DFT results

vdW-DF3-opt1 predicts that Y$_{2}$CSe (R$\bar{3}$m, #166) has a volume of 20 Å³/atom. SevenNet-l3i5 (machine-learned potential) predicts that La$_{2}$RhGa (Amm2, #38) (remark: doubtful: it relaxed to a cell whose proportions differ from the given one's by over 8%) has a volume of 26 Å³/atom. MACE-MPA-0 (machine-learned potential) gives BaPtBiO$_{6}$ (P312, #149) (-0.5% uniaxial deformation along [11$\bar{2}$0]) a volume of 17 Å³/atom. PET-OMAD-S (machine-learned potential) gives Ca$_{2}$Zn$_{3}$Al (Cm, #8) a volume of 21 Å³/atom. PET-OMat-S (machine-learned potential) gives ordered Ge$_{0.5}$Sn$_{0.5}$TaC (I$\bar{4}$m2, #119) a volume of 18 Å³/atom. HSE06 gives Tl2YbCl4 (I4/mmm) a volume of 34 Å³/atom. B1WC gives Sn2Sb2Te5 (Cm) a volume of 32 Å³/atom. SOGGA predicts that SrMn$_{2}$Bi$_{2}$ (I4/mmm, #139) (under 0.5 GPa pressure) has a volume of 25 Å³/atom. HSE06 predicts that Co$_{3}$PtGeSi$_{3}$ (R3, #146) has a volume of 12 Å³/atom. HSE06 gives Bi3SbIn4O12 (Pm) a volume of 14 Å³/atom. r²SCAN gives Ba$_{3}$BrCl$_{5}$ (Amm2, #38) a volume of 31 Å³/atom. r²SCAN predicts that pyrochlore lutetium titanate has a volume of 11 Å³/atom. r2SCAN+SOC gives ordered W$_{0.5}$Mo$_{0.5}$Si$_{1.75}$Ge$_{0.25}$ (I4mm, #107) (under 3 GPa pressure) a volume of 13 Å³/atom. PET-OMAD-S (machine-learned potential) gives IrSbAs (P2$_{1}$/c, #14) a volume of 20 Å³/atom. In experiments on unstrained FeO2 (P1), the volume is 14.21 Å³/atom (diffraction). PBEsol gives iron dioxide (FeO$_{2}$) (P4$_{2}$nm, #102) (-0.8% uniaxial deformation along [100]) a volume of 9 Å³/atom. PET-OMAD-S (machine-learned potential) predicts that ZrAgZn (P$\bar{6}$m2, #187) has a volume of 17 Å³/atom. optB88-vdW gives SnAlSe (P4/nmm, #129) a volume of 25 Å³/atom. PBEsol gives Ag$_{2}$HgZrSTe$_{3}$ (Cm, #8) a volume of 30 Å³/atom. Measurements on Zr2CS (P63/mmc) find a volume of 15.12 Å³/atom (diffraction). PBEsol gives zirconium carbosulfide MAX phase a volume of 15 Å³/atom. Measurements on unstrained NiSi (Pnma) find a volume of 12.10 Å³/atom (diffraction). LDA predicts that epsilon-FeSi-type nickel monosilicide (biaxial ε$_{∥}$ = -3%, (001) plane) has a volume of 11 Å³/atom. PBEsol predicts that Y2MnNi3Ge4 (C222) has a volume of 16 Å³/atom. MACE-MPA-0 (machine-learned potential) gives Au$_{5}$Sn$_{2}$ (P4/mmm, #123) a volume of 21 Å³/atom. PET-OMAD-S (machine-learned potential) gives Y2NBi (P4/nmm) (+1% biaxial strain in the (110) plane) a volume of 23 Å³/atom. MACE-MPA-0 (machine-learned potential) gives ordered GeAs$_{0.25}$P$_{0.75}$ (I4mm, #107) (under 9 GPa pressure) a volume of 18 Å³/atom.